First-principles data

Within HSE06, trigonal ordered Sn0.25Ge0.75Se (space group P3m1, trigonal) (remark: doubtful: it includes the strain energy of another functional's geometry) is found to have an E_form of -0.19 eV per atom.
Within GGA-PBEsol, Au3TeSe3Br (space group R3m) (remark: doubtful: it relaxed to a cell whose proportions differ from the given one's by over 8%) is found to have an E_form of 0.06 eV per atom.
Within WC, PtPd (space group I41/amd) is found to have a volume of 14.8 Å3/atom.
Within HSE06, Heusler TiFe2Sn (space group Fm-3m) is found to have an a of 5.965 Å, a mass density of 8.710 g/cm^3, a mean nearest-neighbor separation of 2.583 Å, a shortest Fe–neighbor distance in the first coordination shell of 2.583 Å and a maximum distance from Fe to its first-shell neighbors of 2.583 Å. In the lab, it shows a = 6.068 Å (diffraction).
Within HSE06, monoclinic Ag4TiTe3S (space group Cm, monoclinic) is found to have a mass density of 5.890 g/cm^3, a mean nearest-neighbor separation of 2.548 Å, an a of 8.940 Å, a lattice parameter b of 9.113 Å, a unit-cell parameter c of 7.559 Å and a conventional unit-cell parameter β of 125.0 degrees.
Within mBEEF, Ti6O (space group P-31m) is found to have a density of electronic states g(E) within roughly 0.2 eV on either side of the Fermi level of 0.681 states/eV per atom.
Within MACE-MPA-0 (machine-learned potential), orthorhombic Ta3Al5 (space group Pmmm, orthorhombic) is found to have a volume of 16.2 Å3/atom.
Within GGA-PBEsol, CsNbCl6 (space group R-3) (at 8 GPa) (remark: without LO-TO splitting) is found to have a top zone-centre optical mode of 394 cm⁻¹.
Within r²SCAN, orthorhombic AlBN2 (space group Pmn21, orthorhombic) (external pressure of 16 GPa) (remark: without LO-TO splitting) is found to have a top zone-centre optical mode of 1050 cm⁻¹.
Within r2SCAN+D3(BJ)-ATM, rhombohedral Cu5Ge (space group R32, rhombohedral) (ε_biax = +1.6% in the (0001) plane) is found to have a volume of 12.1 Å3/atom.
tetragonal Fr2SnCl4 (space group I4/mmm, tetragonal) (lattice fixed to that of Fr2GeCl4) was studied in r²SCAN (remark: doubtful), where its lowest zone-centre optic mode frequency (negative when imaginary) equals 31.27 cm⁻¹, its mean electronic dielectric constant ε_∞ equals 4.304 and its long-wavelength refractive index n_∞ averaged over polarisation directions equals 2.075.
tetragonal TiAl2Si (space group I4/mmm, tetragonal) was studied in HSE06, where its computed E_gap equals 0.00 eV.